Calculated properties

Q: What does rVV10 give for Nb3ReS6Se2 in Imm2, orthorhombic?
A: The formation energy is -0.96 eV atom⁻¹.

Task: estimate the PBEsol result for Pt3Ir2CuAl6 in Cmmm.
Answer: DOS near EF (about ±0.4 eV) 0.262 states/eV per atom

Q: What does HSE12s+SOC give for HfNb3C2P2 in P3m1, trigonal?
A: The volume is 13.7 Å³/atom.

Task: estimate the PBEsol result for CsBrF6 in R-3m.
Answer: elastic modulus C33 19.31 GPa, elastic modulus C44 5.27 GPa, isotropic Poisson ratio (VRH) 0.311, polycrystalline longitudinal sound velocity 2.224 km s⁻¹, transverse acoustic velocity vT in polycrystalline form 1.164 km s⁻¹ and θD from the mean sound velocity 145.7 K

Q: What does PBEsol give for RuSb in Pnma, orthorhombic?
A: The volume is 18.1 Å³/atom.
As measured, it has a volume of 18.15 Å³/atom (diffraction).

Task: estimate the PBEsol result for RhSn in Pnma, orthorhombic (biaxially strained by +2.4% in the (100) plane, cell otherwise fixed).
Answer: DOS near EF (about ±0.2 eV) 0.433 states/eV per atom, ΔE vs. the undeformed cell 15.39 meV per atom and mean in-plane stress σ∥ (positive = tensile) 5.468 GPa

Q: What does PET-OMAD-S (machine-learned potential) give for RuPt in P4/mmm, tetragonal (shear strain of +1.12% between the [001] and [100] directions) (remark: without LO-TO splitting)?
A: The ω_max(Γ) is 207 cm⁻¹.

Task: estimate the HLE17 result for TiNb4C4 in I4/m, tetragonal (uniaxially strained by -1% along [110]).
Answer: DOS near EF (about ±0.2 eV) 0.452 states/eV per atom

Task: estimate the BEEF-vdW result for rutile vanadium(IV) oxide in P42/mnm, tetragonal.
Answer: volume 10.1 Å³/atom
When it is measured, the volume is 9.77 Å³/atom (diffraction).

Q: What does r2SCAN give for WMo2Pt2 in I4mm, tetragonal?
A: The formation energy is -0.12 eV atom⁻¹.

Q: What does TASK give for PtNi4 in I4/mmm, tetragonal?
A: The calculated band gap Eg is 0.00 eV.

Task: estimate the HSE06+D3 result for C6N4 (ethenetetracarbonitrile) in Pm-3m, cubic.
Answer: calculated band gap Eg 4.69 eV

Q: What does PBEsol give for Ba2CdBi2 in Cmc21?
A: The formation energy is -0.79 eV atom⁻¹.

Q: What does vdW-DF3-opt2 give for In3Al2N3As2 in Cm, monoclinic (remark: doubtful: it includes the strain energy of another functional's geometry)?
A: The formation energy is -0.33 eV atom⁻¹.

Task: estimate the HSE06 result for AgAlS2 in P3m1 (+3% shear strain between [1-100] and [0001]).
Answer: calculated minimum direct band gap 2.928 eV, directional harmonic mean hole mass ⟨1/mh*⟩⁻¹ 0.660 m0, ΔE vs. the undeformed cell 1.163 meV per atom and tangential stress 0.678 GPa
Experimentally, unstrained AgAlS2 (chalcopyrite, I-42d) has a band gap of 3.13 eV.

Q: What does PBEsol give for Cu3Bi in P63/mmc (remark: without LO-TO splitting)?
A: The ω_max(Γ) is 218 cm⁻¹.